Simulation summary

Al₃P₂As (P3m1), Ge incorporated on the As sublattice (Ge_As), 1 in 4 by PET-OMat-S (machine-learned potential) => substitution energy E_sub 1.78 eV
ReMo₂S₃Se₃ (Cm), two-dimensional crystal, 2 layers by PBE+D3(BJ) => theoretical VBM–CBM gap 0.00 eV
BaSr3In2Ta2O12 (I4mm) by PBE (remark: doubtful: the cell and its end members may not have kept one structure) => mixing energy relative to Ba₂InTaO₆ and Sr₂InTaO₆ in the P4/mmm structure 0.304 meV/atom
Sb2Te3, sheet by HSE06 => theoretical max. energy gap near E_F 1.070 eV, theoretical occupied-unoccupied gap 1.070 eV
TiRuO4 (P-421m) by PBE => lattice parameter a 4.668 Å, c-axis length 5.881 Å
Ni3N (P6322), neutral N interstitial, 24-atom cell, Ni-rich by BLYP (remark: doubtful: it includes the strain energy of another functional's geometry) => E_form 3.51 eV
Hf2TaNbC4 (C2/m), Y substituting for Hf (site 3 of 3), 12.5% Y by r²SCAN => average DOS within approximately ±0.4 eV of the Fermi level 0.270 states/eV per atom
(100) silver selenide surface (Cmcm), 4.5 Å film by LDA => mean NN distance 2.454 Å, slab thickness between the outermost nuclei 3.679 Å, closest atom–atom distance 2.437 Å
SnSiO4 (Pmn21) by PBEsol => volumetric mass density 5.859 g/cm3, mean NN distance 1.861 Å, lattice parameter a 2.963 Å, b 9.105 Å, c-axis length 4.429 Å, average distance between Sn and its 6 nearest neighbours 2.036 Å
GeSi2N4 (I-42d), Al substituting for Si, 1 in 8 by PBEsol => total magnetization of the cell 0.999 μB, highest spin magnetic moment among all atomic sites 0.081 μB
TaIrCo2 (P4/mmm) by PBEsol => lattice parameter a 3.717 Å, c-axis length 3.665 Å
Al₃As₃N₈ (Pm) by PBE => average DOS within approximately ±0.4 eV of the Fermi level 0.044 states/eV per atom
dicalcium nitride (R3̄m) by r²SCAN => lattice parameter a 3.602 Å, c-axis length 19.30 Å, volumetric mass density 2.163 g/cm3, mean NN distance 2.426 Å, closest atom–atom distance 2.426 Å; vs measured: a = 3.624, c = 19.1 Å (powder diffraction)
NiSb2 (Pnnm), (100) surface, 13.1 Å film by LDA => average DOS within approximately ±0.2 eV of the Fermi level 0.418 states/eV per atom
(110) TiHfSi₄ surface (F222), 6.4 Å film by PBE => average DOS within approximately ±0.2 eV of the Fermi level 0.457 states/eV per atom
(112̄0) HfOTe surface (P3m1), 3.5 Å film by PBEsol => surface energy γ 0.38 J/m^2
(010) ZnCdSe₂ surface (Pmc2₁), 7.2 Å film by GLLB-SC => theoretical VBM–CBM gap 2.87 eV; vs measured: bulk ZnCdSe2 (alloy, F-43m): band gap 2.1 eV (experimental value quoted from Adachi's 2009 compilation)
(100) PtSrGe₃ surface (I4mm), 6.7 Å film by PBEsol => mean NN distance 2.629 Å, slab thickness between the outermost nuclei 4.701 Å, closest atom–atom distance 2.429 Å
Fe₂AsI (P6̄m2) by PBEsol => volume per atom 17.9 Å^3/atom
WMoSi4 (Cmmm) by r²SCAN => average DOS within approximately ±0.4 eV of the Fermi level 0.096 states/eV per atom
L12 Ni3Fe (Pm-3m), (111) surface, 4.0 Å film by PBEsol => magnetic moment per atom 1.17 Bohr magnetons per atom
Al₂SeS (P6̄m2), Sn incorporated on the Al sublattice (Sn_Al) (next to 1 Al and 3 S), 1 in 16 by LDA (remark: doubtful) => total magnetization of the cell 0.000 μB, highest spin magnetic moment among all atomic sites 0.000 μB
InSb₃Te₆ (R3m), I incorporated on the Te sublattice (I_Te) (site 2 of 6), 1 in 24 by PBE+D3(BJ) => substitution energy E_sub -0.22 eV
Zn₂PBr (P3m1) by PET-MAD-S 1.6+D3(BJ) (machine-learned potential) => bulk modulus 39 GPa
B₄SbP₃ (P4̄3m), neutral P vacancy (V_P), 32-atom cell by PBE+D3 => total magnetization of the cell 0.917 μB, highest spin magnetic moment among all atomic sites 0.074 μB
BaMn2P2, (101) film, about 11 Å thick, with Sb for the outermost P by PBE => magnetic moment per atom 0.70 Bohr magnetons per atom
AlGa₅As₆ (P3m1), In incorporated on the Ga sublattice (In_Ga) (site 3 of 5), 1 in 15 by HSE06@PBE => theoretical max. energy gap near E_F 1.231 eV, theoretical occupied-unoccupied gap 1.231 eV
(112̄0) L1₁-ordered CuPt surface, 5.5 Å film by PBEsol => electron work function 5.13 eV
(101̄0) FeMn₃Te₄ surface (P3̄m1), 10.6 Å film by optB88-vdW (remark: doubtful: it includes the strain energy of another functional's geometry) => surface energy γ 0.61 J/m^2
Mo₂W₂S₇Te (P3m1) by PBE0 => theoretical max. energy gap near E_F 1.081 eV, theoretical occupied-unoccupied gap 1.081 eV
Ru₃Ta (Pm3̄m), neutral Ta vacancy (V_Ta), 32-atom cell by WC => average DOS within approximately ±0.4 eV of the Fermi level 1.163 states/eV per atom
(001) Ir₂Co surface (C2/c), 4.3 Å film by SevenNet-0 (machine-learned potential) => surface energy γ 1.48 J/m^2